{"formula": "V9Cu", "sg": "Cmmm, No. 65", "xc": "r2SCAN", "average Bader volume of V [Å^3]": 13.0, "average Bader volume of Cu [Å^3]": 14.0}
{"formula": "ScTi2Fe9", "sg": "R-3m, No. 166", "xc": "r2SCAN", "plasma frequency [eV]": 3.25, "root-mean-square Fermi velocity [×10⁵ m/s]": 3.74, "product of resistivity and mean free path [×10⁻¹⁶ Ω m²]": 18.8, "ω_p,min [eV]": 2.02, "largest intraband plasma frequency [eV]": 3.71, "best-axis ρλ [×10⁻¹⁶ Ω m²]": 14.6}
{"formula": "RbLi2H3", "sg": "I4/mmm, No. 139", "xc": "r2SCAN", "ab-plane hole mass [m₀]": 0.38, "effective hole mass along the crystallographic c axis [m₀]": 4.2}
{"formula": "BaPtH6", "sg": "R-3m", "xc": "r2SCAN shifted to the HSE06 gap", "RI (long-wavelength limit)": 2.06, "ε_∞": 4.22, "refractive index at 589 nm": 2.13, "Δn(λ → ∞)": 0.005, "birefringence at 589 nm": 0.007, "Abbe's number": 20}
{"formula": "La2Mg4CuAg", "sg": "Amm2, No. 38", "xc": "r2SCAN", "real part of the dielectric constant at a wavelength of 633 nm": -13, "Im(ε) at 633 nm": 22}
{"formula": "pyrite-type palladium pernitride", "xc": "r2SCAN", "G-modulus [GPa]": 41.1, "Young's modulus E [GPa]": 103, "Poisson's ratio": 0.25, "density ρ [g/cm^3]": 7.02, "bulk modulus of elasticity [GPa]": 67.5, "universal anisotropy factor A_U": 0.11}
{"formula": "Sc2TiP3", "sg": "C2/m", "xc": "r2SCAN", "first-neighbor distance r(Ti–P) [Å]": 2.54, "first-neighbor distance r(Sc–P) [Å]": 2.60}
{"formula": "KHgAuSe2", "sg": "P2/c", "xc": "r2SCAN+rVV10 shifted to the HSE06 gap", "RI (long-wavelength limit)": 2.52, "ε_∞": 6.37, "refractive index at 589 nm": 2.79, "Δn(λ → ∞)": 0.176, "birefringence at 589 nm": 0.308, "direct optical absorption onset E_onset at 1 μm⁻¹ [eV]": 2.63}
{"formula": "Ba2Pt3InSn4", "sg": "P-4m2, No. 115", "xc": "r2SCAN", "real part of the dielectric constant at a wavelength of 633 nm": -6.1, "Im(ε) at 633 nm": 17}
{"formula": "Co2VSe4", "sg": "Cm, No. 8", "xc": "r2SCAN", "G-modulus [GPa]": 40.0, "Young's modulus E [GPa]": 103, "Poisson's ratio": 0.29, "density ρ [g/cm^3]": 6.67, "bulk modulus of elasticity [GPa]": 81.7, "universal anisotropy factor A_U": 0.42}
{"formula": "NbO-type molybdenum mononitride", "xc": "r2SCAN", "bulk elastic modulus [GPa]": 333, "expt.": "MoN (P63mc): bulk modulus 345 GPa (powder, synchrotron X-ray diffraction in a diamond anvil cell)"}
{"formula": "Zr2AlSi", "sg": "Amm2", "xc": "r2SCAN", "ΔH_f [eV/atom]": -0.78}